Calculated properties

| Formula | Space group | Case | measured | Method | Remark | Result |
|---|---|---|---|---|---|---|
| orthorhombic ordered Ga₀.₄In₀.₆P | Imm2 | - | - | DFT (LDA) | doubtful: it includes the strain energy of another functional's geometry | formation energy -0.26 eV/atom |
| tetragonal O6 Pb1 Sn1 Sr1 Zr1 | P4/mmm | at 7.5 gigapascals | - | DFT-PBEsol | - | cell length a 4.055 Å; c-axis lattice parameter 16.14 Å; crystal density 7.521 g/cc; mean nearest-neighbour distance 2.181 Å; min. Zr–1NN distance 2.028 Å; distance from Zr to its farthest first-shell neighbor 2.054 Å |
| HfZrSi2O8 | Amm2 | at 3 GPa | - | PBE+D3(BJ) | - | cell length a 3.596 Å; unit-cell parameter b 6.053 Å; c-axis lattice parameter 11.59 Å; crystal density 5.978 g/cc; mean nearest-neighbour distance 1.861 Å; min. O–1NN distance 1.720 Å |
| hexagonal cobalt indium phosphide Co₄InP | P6̄m2 | - | - | SevenNet-0 (machine-learned potential) | - | formation energy 0.04 eV/atom |
| trigonal copper gallium oxide CuGaO₂ | P3m1 | biaxially strained by -0.5% in the (0001) plane | unstrained CuGaO2 (R-3m): density 6.034 g/cm³ (X-ray) | PBE+D3(BJ) | - | cell length a 3.196 Å; c-axis lattice parameter 15.96 Å; crystal density 5.831 g/cc; mean nearest-neighbour distance 1.918 Å; min. Cu–1NN distance 1.848 Å; distance from Cu to its farthest first-shell neighbor 2.086 Å |
| Mo2C | Pbcn | - | - | DFT-PBE | - | density of states N(E) averaged over approximately EF ± 0.4 eV 0.579 states/eV per atom |
| trigonal barium cadmium vanadium oxide Ba₃CdV₂O₉ | P3̄m1 | - | - | SevenNet-0 (machine-learned potential) | - | lowest zone-center optical phonon frequency (negative if imaginary) -248.7 cm⁻¹ |
| K4CaNi3F12 | Cmmm | - | - | PBE+U | - | largest single-site spin moment (m_max) 1.850 Bohr magnetons |
| KAu3S2 | C2/m | - | - | DFT-PBE | - | formation energy -0.32 eV/atom |
| CaMg2Sb2 | P-3m1 | - | volume 28.51 Å³/atom (diffraction) | RPBE | - | average volume per atom 30.1 Å³/atom |
| AuInO2 | R-3m | - | - | PBEsol+D3(BJ) | doubtful: it includes the strain energy of another functional's geometry | formation energy -0.98 eV/atom |
| monoclinic ordered Cd₀.₆Hg₀.₂Zn₀.₂Se | Cm | - | - | Stillinger-Weber (force field) | - | average volume per atom 26.7 Å³/atom |
| hexagonal ordered SrZn₂.₅Cd₂.₅ | P6̄m2 | - | - | DFT-PBE | - | average volume per atom 22.7 Å³/atom |
| rhombohedral aluminum gallium sulfide AlGaS₃ | R32 | - | - | SCAN | doubtful: it includes the strain energy of another functional's geometry | formation energy -0.95 eV/atom |
| PNbS4 | I-4 | +2% biaxial strain in the (001) plane | - | DFT-PBE | - | lowest zone-center optical phonon frequency (negative if imaginary) 96.61 cm⁻¹ |
| tetragonal barium lead tin oxide BaPbSn₂O₆ | P4/mmm | - | - | DFT (LDA) | doubtful: it includes the strain energy of another functional's geometry | formation energy -2.09 eV/atom |
| rhombohedral barium aluminum zirconium oxide BaAl₂ZrO₆ | R32 | at 6 gigapascals | - | rigid-ion Morse (force field) | - | average volume per atom 10.6 Å³/atom |
| hexagonal intermetallic FePt₉ | P6̄m2 | - | - | DFT-PBE | - | crystal density 19.51 g/cc; mean nearest-neighbour distance 2.721 Å; cell length a 2.754 Å; c-axis lattice parameter 23.48 Å; average Pt-site bond length (12 nearest neighbors) 2.806 Å |
| tetragonal niobium oxide Nb₂O₅ | I4/mmm | - | Nb2O5 (phase not stated): density 4.47 g/cm³ | DFT-PBEsol | - | crystal density 3.365 g/cc; mean nearest-neighbour distance 1.904 Å; cell length a 5.226 Å; c-axis lattice parameter 9.607 Å; shortest Nb nearest-neighbor distance 1.884 Å |
| Li2PbMoSe4 | Pmm2 | at 2 GPa | - | DFT-PBE | - | total magnetic moment per atom 0.18 μ_B/atom |
| tetragonal intermetallic EuAl₄ | I4/mmm | - | density 3.997 g/cm³ (X-ray density), a = 4.399, c = 11.174 Å (tetragonal BaAl4/ThCr2Si2 type, 300 K, powder X-ray diffraction) | DFT-PBEsol | - | crystal density 4.230 g/cc; mean nearest-neighbour distance 2.712 Å; cell length a 4.270 Å; c-axis lattice parameter 11.19 Å; average Eu-site bond length (16 nearest neighbors) 3.395 Å |
| monoclinic ordered AlP₀.₅As₀.₅ | Cm | in the unit cell of Ga₂PAs | - | DFT-PBE | - | theoretical minimum direct energy gap 1.752 eV |
| MnCoB2 | Pmn21 | +1% uniaxial strain along [100] | unstrained Co0.5Mn0.5B (alloy, Pnma): saturation moment per atom 0.4245 μB (VSM) | DFT-PBEsol | - | total magnetic moment per atom 0.47 μ_B/atom |
| rhombohedral ordered Na₀.₅Li₀.₅AsF₆ | R3̄m | at 4.5 gigapascals | - | HSE06@PBE | - | theoretical band gap Eg 7.53 eV |